Rh by r2SCAN -> phonon cutoff frequency 242 cm^-1, phonon band centre 172 cm^-1, Θ_D from the first moment of the phonon DOS 330 K, largest phonon DOS gap 0 cm^-1, zero-point vibrational energy (ZPVE) 32.0 meV/atom, constant-volume specific heat capacity at 298 K 0.228 J/(g K); vs measured: Debye temperature 528.6 K (polycrystal, calorimetric, adiabatic calorimetry at 1.4-4.2 K)